Calculated properties

We ran PET-OMat-S (machine-learned potential) on In2AgCu (space group P-6m2) (remark: without LO-TO splitting) and found that its ω_max(Γ) is 174 cm⁻¹.

We ran MACE-MPA-0 (machine-learned potential) on Ti2NbTa2C5 (space group R3m) (biaxially strained by +0.5% in the (10-10) plane) and found that its mean atomic volume is 11 Å3/atom.

When GaAlAsSb (space group R3m) (+3% shear strain between [1-100] and [11-20]) is calculated with GGA-PBEsol, the avg. NN distance rNN is 2.502 Å, the shortest As–neighbor distance in the first coordination shell is 2.459 Å and the d_max from As to its first coordination shell is 2.534 Å.

We ran rev-vdW-DF2 on InB7N8 (space group Amm2) and found that its electron band mass is 0.61 m0.

When ZnSnN2 (zinc tin nitride) (space group R3m) is calculated with MACE-MPA-0 (machine-learned potential) (remark: without LO-TO splitting), the ω_max(Γ) is 605 cm⁻¹.

We ran r2SCAN meta-GGA on BiAs (bismuth arsenide) (space group R3m) and found that its mean atomic volume is 29 Å3/atom.

When TiMoCN (space group P3m1) (biaxially strained by -3.6% in the (10-10) plane) is calculated with GGA-PBEsol, the mean atomic volume is 10 Å3/atom.

We ran MACE-MPA-0 (machine-learned potential) on InGaScSb3 (space group I4mm) and found that its formation energy is -0.3 eV per atom.

When FePtNi2 (space group Pmmm) (biaxially strained by +1.6% in the (001) plane, cell otherwise fixed) is calculated with GGA-PBEsol, the D(E) averaged from about 0.2 eV below to about 0.2 eV above EF is 1.133 states/eV per atom, the mean carrier speed at the Fermi energy is 2.532 10⁵ m/s, the spin polarization near the Fermi level is -59.43 %, the largest single-site spin moment (m_max) is 2.873 μ_B and the average in-plane stress (tensile positive) is 7.522 GPa.

When Pd2GeSi (space group P21/m) is calculated with GGA-PBEsol, the crystal density is 8.543 g/cm^3, the avg. NN distance rNN is 2.451 Å, the a-axis lattice constant is 5.629 Å, the b is 3.509 Å, the c-axis lattice parameter is 6.170 Å and the lattice angle β of the conventional cell is 90.00 °.

When Sn3Ge5 (space group Pm) (strained +4.5% in shear between [100] and [010]) is calculated with r2SCAN meta-GGA, the elastic strain energy is 6.201 meV/atom and the shear component of the stress tensor is 1.617 GPa.

When ZnSn3O4 (space group P4mm) is calculated with rev-vdW-DF2, the crystal density is 5.697 g/cm^3, the avg. NN distance rNN is 2.157 Å, the a-axis lattice constant is 3.869 Å, the c-axis lattice parameter is 9.452 Å and the ⟨d⟩ from the Zn site to its 4 NNs is 2.007 Å.

We ran GGA-PBE on HfN (hafnium nitride) (space group P-6m2) and found that its D(E) averaged from about 0.2 eV below to about 0.2 eV above EF is 0.751 states/eV per atom and its mean carrier speed at the Fermi energy is 3.470 10⁵ m/s.

When GaB2AsSb2 (space group Imm2) is calculated with PET-OMat-S (machine-learned potential), the shear modulus (VRH average) is 58.17 GPa and the Hill Young's modulus EH is 141.2 GPa.

We ran DFT-LDA on CdHgZn3S5 (space group R3m) (-1.5% biaxial strain in the (11-20) plane) and found that its electron band mass is 0.11 m0.

We ran GGA-PBE on ZrTi3O8 (space group C222) (remark: doubtful: it includes the strain energy of another functional's geometry) and found that its formation energy is -3.1 eV per atom.

We ran GGA-PBEsol on KBiHfTiO6 (space group F-43m) and found that its crystal density is 7.503 g/cm^3, its avg. NN distance rNN is 2.125 Å, its a-axis lattice constant is 7.963 Å and its ⟨d⟩ from the K site to its 12 NNs is 2.816 Å.

When an ultrathin sheet of Ge2MoCrTe6 is calculated with DFT-LDA, the magnetization M is 0.6 Bohr magnetons per atom.

We ran GGA-PBEsol on NaMgHBr2 (space group Pmmm) (P = 2 GPa) and found that its mean atomic volume is 20 Å3/atom.

We ran GGA-PBE on HfTi3Si4 (space group P21/m) and found that its mean atomic volume is 16 Å3/atom.

When ThCu2Sn2 (space group P4/nmm) (biaxially strained by -1% in the (001) plane) is calculated with r2SCAN meta-GGA, the strain perpendicular to the (001) plane is 1.163 %.

When tetragonal LaOF (space group P4/nmm) (-3.6% uniaxial strain along [110]) is calculated with MACE-MPA-0 (machine-learned potential), the mean atomic volume is 16 Å3/atom. Measurements on unstrained LaOF (P4/nmm) find a volume of 16.32 Å³/atom (diffraction).

We ran SevenNet-l3i5 (machine-learned potential) on cubic copper(I) telluride and found that its formation energy is 0.1 eV per atom. Experimentally, Cu2Te (phase not stated) has a formation enthalpy of -10 kcal/mol (298 K).

We ran DFT-LDA on InGaO2 (space group Pna21) (remark: doubtful: it includes the strain energy of another functional's geometry) and found that its formation energy is -1.5 eV per atom.

When CdSn3Zn2O6 (space group P4mm) is calculated with HSE06@PBE, the calculated Eg is 1.4 eV.

We ran GGA-PBE on GaScAlN3 (space group I4mm) and found that its crystal density is 5.056 g/cm^3, its avg. NN distance rNN is 2.043 Å, its a-axis lattice constant is 3.079 Å, its c-axis lattice parameter is 12.73 Å and its ⟨d⟩ from the Ga site to its 6 NNs is 2.162 Å.

We ran r2SCAN meta-GGA on an ultrathin sheet of InSe (indium monoselenide) (uniaxially strained in-plane by +1.6%, normal to a shortest lattice vector, remaining dimensions unchanged) and found that its E_vac − E_CBM is 4.6 eV.

When SrCaRu2O6 (space group Amm2) is calculated with GGA-PBEsol, the calculated Eg is 0.0 eV.

We ran HSE06 hybrid DFT on GaN (gallium nitride) (space group P63/mmc) (P = 1.5 GPa) and found that its calculated smallest valence-to-conduction band gap at the same k-point is 2.871 eV. When GaN (P63mc) at ambient pressure is measured, the band gap is 3.4 eV (bulk).

We ran GGA-PBE on post-perovskite gallium(III) oxide and found that its energy per atom referenced to the C2/m structure is 249.5 meV/atom.

We ran DFT-LDA on Sb2Te3 (antimony(III) telluride) (space group Pnma) (remark: doubtful: the gap is so narrow that the bands may be inverted) and found that its electron band mass is 0.19 m0.

When an ultrathin sheet of WTe2 (tungsten ditelluride) is calculated with GGA-PBEsol, the work function is 4.5 eV.